DFT results

filled skutterudite ThFe4P12 by DFT (r2SCAN) => upper limit of the phonon spectrum 454 1/cm, highest LO phonon frequency at Γ 446 1/cm, centroid of the phonon DOS 315 1/cm, Debye temperature θ_D from the average phonon frequency 604 K, width of the widest forbidden frequency range between phonon bands 0 1/cm, E_ZPE 58.5 meV per atom
wurtzite indium monoarsenide by r²SCAN+rVV10 (remark: without LO-TO splitting) => highest Γ-point phonon frequency 215 1/cm [lab value: InAs (P63mc): highest zone-centre phonon = 217.2 cm⁻¹ (nanostructure, 78 K, Raman scattering)]
alpha-NaFeO2-type SrHfN2 by DFT (r2SCAN) => vibrational contribution to the free energy at 50 K 54 meV per atom, vibrational contribution to the free energy at 100 K 52 meV per atom, vibrational contribution to the free energy at 200 K 40 meV per atom, vibrational contribution to the free energy at 298 K 19 meV per atom, vibrational contribution to the free energy at 600 K -82 meV per atom, vibrational contribution to the free energy at 1000 K -273 meV per atom
hexagonal CaIn2P2 (P63/mmc, no. 194) by DFT (r2SCAN) => hole polaron binding energy (Fröhlich model) 16 meV, large-polaron binding energy for electrons 15 meV